First-principles data

Task: estimate the r2SCAN+rVV10 result for Cu2 Hf1 S2 Se1 (001) in C2/m, No. 12 (6.6 Å film).
Answer: conduction band minimum below the vacuum level 3.66 eV

Q: What does HSE06+D3(BJ) give for Cl1 Nb4 S12 Se11 Sn8 in P3m1, No. 156?
A: The D(E) averaged from about 0.4 eV below to about 0.4 eV above EF is 0.166 states/eV per atom.

Task: estimate the DFT (r2SCAN) result for Al4 Cu3 Mn1 (110) in P4/mmm, No. 123 (4.1 Å film).
Answer: E_surf 1.26 J m-2

Q: What does r2SCAN+rVV10 give for Be1 Cd3 S4 in I-42m, No. 121?
A: The V/N is 21.8 Å³/atom.

Q: What does hybrid DFT (HSE06) give for Bi substituting for Hg in Mg3Cd2HgTe6 in P3m1 (1 in 4)?
A: The calculated largest gap near EF is 1.095 eV and the calculated energy of the lowest unoccupied state relative to the highest occupied state is 0.000 eV.

Q: What does DFT (r2SCAN) give for a neutral Zn-on-Mg antisite (next to 8 Mg and 2 Zn) in BaMg11Zn in P-1 (26-atom cell)?
A: The D(E) averaged from about 0.4 eV below to about 0.4 eV above EF is 0.423 states/eV per atom.

Q: What does r2SCAN+D4 give for alpha-cristobalite SiO2 in P4_12_12, No. 92?
A: The V/N is 13.7 Å³/atom.
As measured, it has a volume of 14.27 Å³/atom (diffraction).

Task: estimate the PET-OMat-S (machine-learned potential) result for orthorhombic RuB2 (100) (14.3 Å film).
Answer: E_surf 2.38 J m-2

Q: What does hybrid DFT (HSE06) give for a neutral Ge-on-Se antisite (3-fold site) in Ge7SSe2Te4 in Cm (42-atom cell)?
A: The calculated largest gap near EF is 0.449 eV.

Task: estimate the DFT-PBEsol result for Al2 Ir1 Sc1 (001) in Cmcm, No. 63 (7.0 Å film).
Answer: E_surf 1.76 J m-2

Q: What does DFT (r2SCAN) give for Rb4Mg4BiAs3 in I4mm?
A: The formation energy per atom is -0.76 eV atom⁻¹.

Q: What does rVV10 give for a 2D slab of Hf1 Mo1 Se8 Sn2 in C2/m, No. 12 (1 layer) (remark: not the ground state)?
A: The magnetization M is 0.13 μB per atom.

Q: What does DFT (r2SCAN) give for H1 Li1 Pd1 in P4/mmm, No. 123?
A: The V/N is 10.1 Å³/atom.

Task: estimate the DFT-PBEsol result for the (010) surface of MoAs2 in C2/m (9.8 Å film).
Answer: work function φ 4.67 eV

Q: What does DFT-PBEsol give for S2 Se2 Sn1 Ta1 in P-3m1, No. 164?
A: The D(E) averaged from about 0.4 eV below to about 0.4 eV above EF is 0.299 states/eV per atom.

Q: What does DFT (LDA) give for Re at a substitutional site (Re_Si) in diamond cubic Si (1 in 32) (remark: doubtful)?
A: The total magnetic moment per cell is 0.308 Bohr magnetons and the largest single-site spin moment (m_max) is 0.164 Bohr magnetons.

Q: What does MACE-MPA-0 (machine-learned potential) give for Ge4 Pd1 Pt3 Zr4 in Pm, No. 6?
A: The V/N is 17.4 Å³/atom.

Task: estimate the DFT-PBEsol result for a neutral La-on-Ga antisite defect (La_Ga) in Ga2 La2 Sn1 in P4/mbm, No. 127 (30-atom cell, from the pure elements).
Answer: E_form 2.11 eV

Q: What does DFT-PBEsol give for Ni1 O6 Sr1 Te1 in P312, No. 149 (remark: without LO-TO splitting)?
A: The highest optical phonon frequency at Γ is 676 cm⁻¹.

Q: What does HISS give for a neutral Mg vacancy (V_Mg) in Cu1 Mg2 Sc2 in I4/mmm, No. 139 (25-atom cell) (remark: doubtful: the average over energy may be far from the value at the Fermi level itself, and can even change the other way)?
A: The D(E) averaged from about 0.4 eV below to about 0.4 eV above EF is 0.461 states/eV per atom.

Task: estimate the hybrid DFT (HSE06) result for P2 Rh2 S1 Se1 in P2_1, No. 4.
Answer: mean Se–neighbor distance (4 nearest neighbors) 2.404 Å and mean S–neighbor distance (4 nearest neighbors) 2.359 Å

Q: What does DFT (LDA) give for the (100) surface of SrAu2ZnSn in I-4m2 (4.4 Å film)?
A: The work function φ is 3.54 eV.

Q: What does DFT (r2SCAN) give for a neutral S vacancy (V_S) (site 2 of 2) in S1 Sn1 Te1 in C2, No. 5 (24-atom cell, from the pure elements)?
A: The E_form is 1.10 eV.

Task: estimate the optB86b-vdW result for a Si dopant on an As site (Si_As) (next to 3 Al and 1 Ga) in Al4 As4 Ga1 P1 in Cm, No. 8 (1 in 20).
Answer: calculated largest gap near EF 1.273 eV and calculated energy of the lowest unoccupied state relative to the highest occupied state 0.000 eV

Task: estimate the HSEsol result for the (010) surface of Al5As3Sb2 in Cm (8.3 Å film).
Answer: calculated min. direct gap 1.788 eV

Task: estimate the DFT-PBEsol result for an Ag dopant on an Au site (Ag_Au) in Au1 S2 Tl1 in P4/mbm, No. 127 (1 in 8).
Answer: substitution energy 0.52 eV

Q: What does r2SCAN+rVV10 give for a neutral Sr vacancy (V_Sr) in Al2 Pt1 Sr1 in R-3m, No. 166 (32-atom cell, from the pure elements)?
A: The E_form is 2.15 eV.

Q: What does DFT (r2SCAN) give for the (11-20) surface of RbLiPdF6 in P312 (5.2 Å film)?
A: The conduction band minimum below the vacuum level is 6.77 eV.

Q: What does optPBE-vdW give for Al3 Ga1 In1 P5 (100) in Imm2, No. 44 (5.9 Å film)?
A: The ionization energy is 5.62 eV.

Q: What does hybrid DFT (HSE06) give for ordered Hg0.4Zn0.6Se (100) in Imm2, No. 44 (6.2 Å film)?
A: The ionization energy is 6.09 eV.

Task: estimate the DFT-PBEsol result for S1 Se3 Te1 Zn5 (11-20) in R3m, No. 160 (4.0 Å film).
Answer: E_surf 0.30 J m-2

Task: estimate the r2SCAN+SOC result for a neutral C vacancy (V_C) (next to 3 Ta and 2 W) in C3 N5 Ta3 W5 in Pm, No. 6 (32-atom cell, from the pure elements) (remark: doubtful: it includes the strain energy of another functional's geometry).
Answer: E_form 0.85 eV